Task: estimate the HSE12s result for ordered Mg<sub>0.5</sub>Zn<sub>0.5</sub>Pd (No. 123).
Answer: volume 14.9 Å³ per atom

Task: estimate the DFT-PBEsol result for NaAgO (No. 67).
Answer: volume 15.1 Å³ per atom
When NaAgO (I-4m2) is measured, the volume is 17.37 Å³/atom (diffraction).

Task: estimate the PET-MAD-S 1.6 (machine-learned potential) result for BaCu<sub>2</sub>TiS<sub>3</sub>Se (No. 1).
Answer: volume 23.4 Å³ per atom

Q: What does rev-vdW-DF2 give for LaYInCd (No. 216)?
A: The volume is 28.5 Å³ per atom.

Task: estimate the DFT-PBEsol result for InGa2P2Sb (Imm2) (-0.75% uniaxial strain along [010]).
Answer: volume 24.3 Å³ per atom

Q: What does r2SCAN+SOC give for ordered Hf<sub>0.5</sub>Ti<sub>1.5</sub>P (No. 107)?
A: The volume is 15.4 Å³ per atom.

Task: estimate the DFT-r2SCAN result for SiSnO4 (P21/c).
Answer: volume 9.8 Å³ per atom

Q: What does DFT-r2SCAN give for Li2CaCl2Br2 (Cmmm)?
A: The volume is 24.0 Å³ per atom.

Q: What does HISS+SOC give for NiCuTe (No. 216) (under biaxial strain of -2% in the (001) plane)?
A: The volume is 16.2 Å³ per atom.

Q: What does TM give for NbTiSi<sub>4</sub> (No. 38)?
A: The volume is 14.2 Å³ per atom.

Task: estimate the DFT-r2SCAN result for CsGeSbCl<sub>6</sub> (No. 149).
Answer: volume 36.1 Å³ per atom

Q: What does DFT-PBEsol give for YGaBAs<sub>3</sub> (No. 20)?
A: The volume is 21.2 Å³ per atom.

Task: estimate the DFT-PBEsol result for KHCl<sub>2</sub> (No. 166).
Answer: volume 30.3 Å³ per atom

Q: What does DFT-PBEsol give for LaYSc2Au4Ga4 (C2/m)?
A: The volume is 19.8 Å³ per atom.

Task: estimate the DFT-HSE06 result for ordered Sn<sub>0.25</sub>Ge<sub>0.5</sub>Si<sub>0.25</sub>Se<sub>2</sub> (No. 81).
Answer: volume 29.3 Å³ per atom

Q: What does HISS give for Ti<sub>3</sub>C<sub>2</sub>Ta (No. 194)?
A: The volume is 12.8 Å³ per atom.

Q: What does DFT-r2SCAN give for fcc Ag (under biaxial strain of -1.5% in the (111) plane)?
A: The volume is 17.0 Å³ per atom.
In experiments on unstrained Ag (Fm-3m), the volume is 17.06 Å³/atom (diffraction).

Task: estimate the PET-OMAD-S (machine-learned potential) result for wurtzite ZnS (No. 186) (under biaxial strain of +2% in the (10-10) plane).
Answer: volume 19.7 Å³ per atom
As measured, unstrained ZnS (P63mc) has a volume of 19.81 Å³/atom (diffraction).

Task: estimate the DFT-r2SCAN result for w-BN (No. 186) (uniaxial strain ∥ [1-100]: -1.2%).
Answer: volume 5.9 Å³ per atom
In experiments on unstrained BN (F-43m), the volume is 5.91 Å³/atom (diffraction).

Q: What does PET-OMat-S (machine-learned potential) give for Ta5Mo3 (Pmm2)?
A: The volume is 17.2 Å³ per atom.

Q: What does DFT-PBEsol give for MgHgO2 (R-3m) (at 8 GPa)?
A: The volume is 12.4 Å³ per atom.

Task: estimate the CHGNet 0.3.0 (machine-learned potential) result for Ba<sub>2</sub>CuAu (No. 194) (uniaxial strain ∥ [1-100]: -0.75%).
Answer: volume 38.3 Å³ per atom

Q: What does PET-OMAD-S (machine-learned potential) give for TaZrB<sub>4</sub> (No. 191)?
A: The volume is 9.5 Å³ per atom.

Q: What does DFT-r2SCAN give for AgAcPH (P4/nmm)?
A: The volume is 19.1 Å³ per atom.

Q: What does DFT-HSE06 give for CaMoO4 (P21/c)?
A: The volume is 33.2 Å³ per atom.
In the lab, CaMoO4 (I41/a) shows a volume of 12.99 Å³/atom (298 K, diffraction).

Q: What does PET-OMat-S (machine-learned potential) give for Co<sub>4</sub>PtNi (No. 191) (P = 6 GPa)?
A: The volume is 11.5 Å³ per atom.

Task: estimate the DFT (LDA) result for BeZnSTe (No. 160) (uniaxial strain ∥ [0001]: -0.8%).
Answer: volume 20.1 Å³ per atom

Q: What does DFT (LDA) give for Al<sub>4</sub>BNAs<sub>4</sub> (No. 160)?
A: The volume is 17.8 Å³ per atom.

Q: What does DFT-r2SCAN give for ordered In<sub>0.75</sub>Al<sub>0.25</sub>As (No. 160) (uniaxial strain ∥ [11-20]: +2.4%)?
A: The volume is 27.3 Å³ per atom.

Task: estimate the MACE-MPA-0 (machine-learned potential) result for CdSn (No. 221).
Answer: volume 26.1 Å³ per atom

Task: estimate the MACE-MPA-0+D3(BJ) (machine-learned potential) result for BaBi2O4 (C2/m) (at 3 GPa).
Answer: volume 18.0 Å³ per atom

Task: estimate the DFT-r2SCAN result for BaSrHgSb2 (Cmc21).
Answer: volume 35.5 Å³ per atom